{"compound": "GaYBa2Te5", "space_group": "P-1, triclinic", "method": "HSE06", "calculated direct band gap [eV]": 2.11, "experimental value": "GaYBa2Te5 (Cmc21): band gap = 1.08 eV (powder, diffuse reflectance)"}
{"compound": "Ac2SeF4", "space_group": "R-3m, rhombohedral", "method": "r2SCANh", "calculated direct band gap [eV]": 4.87, "theoretical density [g/cc]": 7.84, "energy above the lowest-energy combination of other phases [meV per atom]": -19}
{"compound": "InTlRb2Te4", "space_group": "I-4, tetragonal", "method": "HSE06", "calculated direct band gap [eV]": 1.30}
{"compound": "Rb2Sn(CO3)2", "space_group": "R-3m", "method": "HSE06", "calculated direct band gap [eV]": 4.22}
{"compound": "BiMg3N", "space_group": "Pm-3m, cubic", "method": "HSE06", "calculated direct band gap [eV]": 1.47}
{"compound": "CrLi2H7", "space_group": "Imm2, orthorhombic", "method": "r²SCAN", "calculated direct band gap [eV]": 0.98}
{"compound": "Cs3AsS3", "space_group": "P213, cubic", "method": "HSEsol", "calculated direct band gap [eV]": 3.34, "theoretical density [g/cc]": 3.64, "energy above the lowest-energy combination of other phases [meV per atom]": -50}
{"compound": "Sr2SiS4", "space_group": "P21/m, monoclinic", "method": "r2SCANh", "calculated direct band gap [eV]": 4.20, "theoretical density [g/cc]": 3.20, "experimental value": "optical gap = 4.35 eV (roughly, the onset of absorption, at an unstated temperature, by diffuse reflectance, on a powder), density = 3.23 g/cm³ (monoclinic, X-ray density)"}
{"compound": "AlTlRbF5", "space_group": "Pmmm, orthorhombic", "method": "HSE06", "calculated direct band gap [eV]": 6.39}
{"compound": "AuIBr", "space_group": "P-1", "method": "optB86b-vdW", "calculated direct band gap [eV]": 0.78}
{"compound": "CsTlF4", "space_group": "P21/c", "method": "HSE06", "calculated direct band gap [eV]": 4.88}
{"compound": "TaSrO2N", "space_group": "Ima2, orthorhombic", "method": "HSE06", "calculated direct band gap [eV]": 2.42, "experimental value": "TaSrO2N (tetragonal perovskite, I4/mcm): band gap = 2.1 eV (powder, diffuse reflectance)"}
{"compound": "SrP2N4", "space_group": "C2, monoclinic", "method": "r²SCAN", "calculated direct band gap [eV]": 4.46}
{"compound": "PdHgS2", "space_group": "C2/m, monoclinic", "method": "HSE06", "calculated direct band gap [eV]": 2.37}
{"compound": "TiZrPb2O6", "space_group": "I4mm, tetragonal", "method": "HSE06", "calculated direct band gap [eV]": 3.80}
{"compound": "hexagonal CrCsCl3", "space_group": "P63/mmc, hexagonal", "method": "PBE", "calculated direct band gap [eV]": 0.14}
{"compound": "Bi4GeTe7", "space_group": "P3m1, trigonal", "method": "HSE06", "calculated direct band gap [eV]": 0.32, "experimental value": "Bi4GeTe7 (P-3m1): band gap = 0.22 eV (0 K, intrinsic conductivity against temperature)"}
{"compound": "AlAgSiO4", "space_group": "I-4, tetragonal", "method": "PBE", "calculated direct band gap [eV]": 2.67}
{"compound": "CuFeO(PO4)", "space_group": "C2/c", "method": "r2SCAN+U", "calculated direct band gap [eV]": 1.65}
{"compound": "SnK2S2", "space_group": "P21/m, monoclinic", "method": "HSE06", "calculated direct band gap [eV]": 0.63}
{"compound": "Li6NIBr2", "space_group": "C2/m, monoclinic", "method": "HSE06", "calculated direct band gap [eV]": 3.61}
{"compound": "Au2HgS2", "space_group": "Ibam, orthorhombic", "method": "r2SCAN+rVV10", "calculated direct band gap [eV]": 1.27}
{"compound": "TaCs3S4", "space_group": "Pnma, orthorhombic", "method": "HSE06", "calculated direct band gap [eV]": 3.95, "theoretical density [g/cc]": 3.93, "energy above the lowest-energy combination of other phases [meV per atom]": -218}
{"compound": "Ta2ThO7", "space_group": "C2/m, monoclinic", "method": "HSE06", "calculated direct band gap [eV]": 4.27}
{"compound": "HfRb2F6", "space_group": "P-3m1, trigonal", "method": "PBE", "calculated direct band gap [eV]": 7.07}
{"compound": "CrMnKCl6", "space_group": "Pc, monoclinic", "method": "PBE", "calculated direct band gap [eV]": 1.06}
{"compound": "MnNaF4", "space_group": "C2/c, monoclinic", "method": "HSE06", "calculated direct band gap [eV]": 4.74, "theoretical density [g/cc]": 3.12}
{"compound": "HfNa2S3", "space_group": "C2/m, monoclinic", "method": "r²SCAN", "calculated direct band gap [eV]": 2.60}
{"compound": "NaAgO2H2", "space_group": "C2/m, monoclinic", "method": "HSE06", "calculated direct band gap [eV]": 4.18, "theoretical density [g/cc]": 4.00}
{"compound": "alpha-AgSbS2", "space_group": "C2/c, monoclinic", "method": "HSE06", "calculated direct band gap [eV]": 2.15, "experimental value": "band gap = 1.7 eV (miargyrite)"}
{"compound": "HfCaO3", "space_group": "Cmcm, orthorhombic", "method": "HSE06", "calculated direct band gap [eV]": 4.87}
{"compound": "Sb4Te3Se3", "space_group": "R3m, rhombohedral", "method": "HSE06", "calculated direct band gap [eV]": 0.34}